[PET-OMat-S (machine-learned potential)] O4 Si1 Ti1 (space group Cmmm), -1% biaxial strain in the (001) plane: cell volume per atom = 9.2 Å^3/atom
[DFT (r2SCAN)] CoSn2 (space group I4/mcm): cell volume per atom = 18.0 Å^3/atom; vs lab value: volume 18.42 Å³/atom (diffraction)
[DFT-PBE] Heusler YCu₂In (space group Fm3̄m): cell volume per atom = 18.4 Å^3/atom; vs lab value: volume 17.98 Å³/atom (diffraction)
[MACE-MPA-0 (machine-learned potential)] Ba2LaAg5Se6 (space group C2/m): cell volume per atom = 27.1 Å^3/atom
[r2SCAN+rVV10] As1 O7 Sb1 Si1 (space group P6₃): cell volume per atom = 13.6 Å^3/atom
[PBE+D3(BJ)] S1 Se1 W1 (space group Cm), +3% uniaxial strain along [010]: cell volume per atom = 19.0 Å^3/atom
[DFT-PBE] rock-salt PbSe (space group Fm-3m): cell volume per atom = 30.3 Å^3/atom; vs lab value: volume 28.45 Å³/atom (120 K, diffraction)
[DFT-PBEsol] Co1 Ni1 Te2 (space group P3̄m1), -1% uniaxial strain along [0001]: cell volume per atom = 17.6 Å^3/atom